Computed values

DFT (PBEsol) gives Ga2AlCd3Sb3Te3 (space group Cm, no. 8) a volume of 31.2 Å³ per atom. DFT (PBEsol) gives Zr3Sr2BaO9 (space group P4/mmm, no. 123) a volume of 14.3 Å³ per atom. vdW-DF-C09 predicts that Ru (space group Cmcm, no. 63) has a volume of 13.4 Å³ per atom. In experiments on Ru (P63/mmc), the volume is 13.55 Å³/atom (diffraction). DFT (PBEsol) predicts that MoNa2F5 (space group P4/mmm, no. 123) (remark: not the ground state) has a volume of 16.9 Å³ per atom.